PBE run on Sc5Ga2N7 (R-3m), +0.5% biaxial strain in the (0001) plane finished: computed minimum direct energy gap = 1.401 eV
PBEsol run on Ge2CO6 (C2), +1.5% shear deformation between [010] and [100] finished: computed minimum direct energy gap = 3.764 eV
r2SCANh run on TlNaTiF6 (F-43m), in the KNaTiF6 lattice finished: computed minimum direct energy gap = 4.680 eV
RPBE run on ordered Ge0.5Si2.5N4 (Pm) finished: computed minimum direct energy gap = 4.373 eV
PBE0+D3(BJ)-ATM run on titanium orthosilicate (P6_3mc) finished: computed minimum direct energy gap = 6.639 eV
rSCAN run on ordered Sc0.25Ga0.25Al0.5N (P3m1) finished: computed minimum direct energy gap = 3.515 eV
GW (G0W0@LDA) run on h-BN (P63/mmc), at 1 GPa finished: computed minimum direct energy gap = 4.839 eV [expt.: BN (hexagonal (layered), P63/mmc): smallest direct gap 6.42 eV (film, 300 K, photocurrent excitation spectroscopy)]
PBEsol run on 2H-copper(I) gallium oxide finished: computed minimum direct energy gap = 1.659 eV [expt.: CuGaO2 (Pna21): band gap 1.47 eV (powder, diffuse reflectance absorption edge)]